Computed values

Compound & Space group & System & experiment & Functional & Calculated bandgap [eV] \\
\hline
Ag$_{2}$F$_{3}$Rb & Immm & - & - & r²SCAN-L & 0.49 \\
β-tellurium trioxide & - & +1.6% uniaxial strain along [0001], other dimensions held & unstrained TeO3 (VF3-type rhombohedral (phase I, beta-TeO3), R-3c): band gap = 3.25 eV (powder) & evGW@r²SCAN & 3.76 \\
Ag$_{3}$RbTe$_{2}$ & P$\bar{3}$m1 & - & - & r²SCAN & 1.94 \\
Be$_{2}$S$_{3}$TeZn$_{2}$ & Amm2 & at 4 GPa & - & HISS & 2.86 \\